First-principles data

formula & symmetry & functional & remark & E$_{form}$ [eV per atom] & measured \\
\hline
BaCaAg$_{4}$Sn$_{4}$ & Cmmm & HSE & - & -0.35 & - \\
MgZn$_{3}$Se$_{4}$ & Pm & PBEsol+D3(BJ) & - & -0.67 & - \\
Ti$_{5}$Si & Cmmm & GAM & - & -0.36 & - \\
HfZrCSe & R3m & vdW-DF-cx & - & -1.31 & - \\
Mo$_{2}$Cu$_{3}$Ag$_{3}$ & Amm2 & HSE & doubtful: it includes the strain energy of another functional's geometry & 0.76 & - \\
half-Heusler ZrPdSn & - & HSE & doubtful: it includes the strain energy of another functional's geometry & -0.97 & - \\
Ti3Nb3Au2 & R32 & PET-MAD-S 1.6 (machine-learned potential) & - & -0.28 & - \\
MgYAu$_{2}$Zn$_{2}$ & P-3m1 & HSE & - & -0.58 & - \\
BaNi2SbAs & I4mm & HSE & - & -0.65 & - \\
K2Ag2ZrSe4 & C2/m & r²SCAN & - & -1.11 & - \\
BaSnO3 & R-3 & GGA-PBEsol & - & -2.22 & - \\
YScSb & P4/nmm & MACE-MPA-0 (machine-learned potential) & - & -0.88 & - \\
Mg2CdTeO6 & R3 & r2SCAN-L & - & -1.93 & - \\
TaRuAl & I4mm & GGA-PBEsol & - & -0.44 & - \\
NaTaO$_{3}$ & Cmmm & SevenNet-l3i5 (machine-learned potential) & - & -2.58 & NaTaO3 (orthorhombic perovskite, Pnma): formation enthalpy -1378 kJ/mol, or -2.856 eV/atom (powder, 298 K, oxide melt solution calorimetry with thermochemical cycle) \\
Zr8Pt2AgAu & I4/mmm & PET-OMat-S (machine-learned potential) & - & -0.50 & - \\
PtSiS$_{3}$ & C2/m & HSE & doubtful: it includes the strain energy of another functional's geometry & -0.67 & - \\
Hf$_{2}$TiN & Immm & r2SCAN+SOC & - & -1.03 & - \\
Y$_{3}$LuO$_{6}$ & P3m1 & HSE & - & -3.65 & - \\
Ti$_{2}$ZnN MAX phase & - & WC & doubtful: it includes the strain energy of another functional's geometry & -1.24 & - \\
Ag2SCl6 & C2/m & PET-MAD-S 1.6 (machine-learned potential) & - & -0.37 & - \\
Mg$_{2}$Y$_{6}$Ga$_{3}$Si & I4mm & MS-B86bl & - & -0.44 & - \\
Cu5Al & F-43m & r²SCAN & - & 0.02 & - \\
HfAgGa2 & P4/mmm & MACE-MPA-0 (machine-learned potential) & - & -0.31 & - \\